DFT results

Calculations on L10 NiFe (+0.75% biaxial strain in the (001) plane) with PET-OMat-S (machine-learned potential) yield an average volume per atom of 11.3 Å³ per atom. Experimentally, unstrained NiFe (P4/mmm) has a volume of 11.49 Å³/atom (diffraction).
Calculations on LaLuO3 (P3m1) (-1.2% biaxial strain in the (0001) plane) with MACE-MPA-0 (machine-learned potential) yield an average volume per atom of 14.5 Å³ per atom.